Computed values

formula & symmetry & system & theory & remark & result & experiment \\
\hline
SrPdNi & Imma & - & vdW-DF3-opt1 & - & volume 18 Å³ per atom & - \\
LaPd$_{2}$Cd & R-3m & - & PET-OMat-S (machine-learned potential) & - & volume 23 Å³ per atom & - \\
Sr$_{6}$Ag$_{3}$AlSn$_{2}$ & C2 & +2% uniaxial deformation along [001], cell otherwise fixed & SevenNet-0 (machine-learned potential) & - & lowest optical phonon at the zone centre (negative if imaginary) 44.47 cm⁻¹ & - \\
CaLa$_{2}$SiO$_{6}$ & R-3 & - & DFT (PBEsol) & - & lowest optical phonon at the zone centre (negative if imaginary) 85.79 cm⁻¹; mean electronic relative permittivity 4.730; long-wavelength refractive index (mean over directions) 2.175; birefringence (extraordinary less ordinary index) -0.060 & - \\
Li2ScTlS2Se2 & P1 & -2.25% uniaxial strain along [010] & r2SCAN meta-GGA & - & energy relative to the unstrained cell 0.733 meV/atom; uniaxial stress, positive in tension -0.400 GPa & - \\
GePtO4 & I41md & - & DD-r²SCANH & - & theoretical band gap 3.0 eV & - \\
HfTe$_{2}$ & P6$_{3}$mc & with the lattice vectors of TiTe$_{2}$ & r2SCAN meta-GGA & - & density of states within about 0.2 eV of the Fermi level 0.291 states/eV per atom & - \\
CsKAg2O4 & C2 & - & DFT (PBEsol) & - & mean electronic relative permittivity 3.826; long-wavelength refractive index (mean over directions) 1.956 & - \\
YZrIr$_{2}$Al & I-4m2 & -2.4% [001] uniaxial strain & mBEEF & - & volume 19 Å³ per atom & - \\
ordered Ba$_{0.5}$Ca$_{0.5}$S & R-3m & ε$_{biax}$ = +0.8% in the (0001) plane & PET-MAD-S 1.6 (machine-learned potential) & - & volume 28 Å³ per atom & - \\
ScNbMoGa & P4mm & ε$_{biax}$ = +1% in the (110) plane & optB88-vdW & - & density of states within about 0.2 eV of the Fermi level 0.716 states/eV per atom; mean Fermi velocity 3.071 10⁵ m/s; energy relative to the unstrained cell 1.917 meV/atom; mean in-plane stress, positive in tension 1.752 GPa & - \\
Ti2P2TeSe & Imm2 & - & DFT (PBEsol) & - & volume 17 Å³ per atom & - \\
delta-Pd$_{2}$Al$_{3}$ & - & ε$_{biax}$ = +1% in the (11-20) plane & PET-OMat-S (machine-learned potential) & - & lowest optical phonon at the zone centre (negative if imaginary) 130.9 cm⁻¹ & - \\
Hf$_{2}$CS & R-3m & with the lattice vectors of Hf$_{2}$CSe & DFT (PBEsol) & doubtful & Drude plasma energy (along c) 1.126 eV; resistivity times mean free path, ρλ (mean over directions) 20.21 10⁻¹⁶ Ω m²; resistivity times mean free path, ρλ (along c) 141.7 10⁻¹⁶ Ω m² & - \\
ZrCo$_{2}$P$_{2}$ & P-3m1 & P = 1.5 GPa & r2SCAN meta-GGA & - & change in volume -0.788 % & - \\
RuLiZn$_{2}$ & P4/mmm & - & DFT (PBEsol) & - & resistivity times mean free path, ρλ (in the basal plane) 9.061 10⁻¹⁶ Ω m²; resistivity times mean free path, ρλ (along c) 12.18 10⁻¹⁶ Ω m²; Poisson's ratio (Hill average) 0.307; longitudinal speed of sound in a polycrystal 5.188 km/s; transverse speed of sound in a polycrystal 2.735 km/s; elastic Debye temperature 387.3 K & - \\
In$_{2}$O$_{3}$ & R-3 & - & r²SCAN+D3(BJ)-ATM & without LO-TO splitting & highest zone-center phonon 617 cm⁻¹ & In2O3 (Ia-3): highest zone-centre phonon = 636 cm⁻¹ (at 10 K, by Raman spectroscopy, on a single crystal) \\
ordered Mg$_{0.25}$Cd$_{0.25}$Zn$_{0.5}$Se & Amm2 & - & r2SCAN meta-GGA & - & lowest optical phonon at the zone centre (negative if imaginary) 43.36 cm⁻¹; mean electronic relative permittivity 5.829; long-wavelength refractive index (mean over directions) 2.414 & - \\
chalcopyrite MgSiAs$_{2}$ & - & - & AM05 & - & volume 23 Å³ per atom & - \\
Lu$_{4}$O$_{4}$H$_{3}$F & Pm & - & r2SCAN meta-GGA & doubtful & electron effective mass 1.53 electron masses & - \\
BiP$_{3}$S$_{6}$ & P2$_{1}$/m & - & r²SCAN+D3(BJ) & - & formation energy -0.2 eV per atom & - \\
InGaTe5 & I-4 & - & r2SCAN meta-GGA & - & volume 34 Å³ per atom & - \\
CsAgF$_{6}$ & R-3m & P = 1.5 GPa & DFT-LDA & - & theoretical band gap 1.5 eV & - \\
Pb$_{2}$SnSeTe$_{2}$ & Imm2 & - & r2SCAN meta-GGA & - & formation energy -0.5 eV per atom & - \\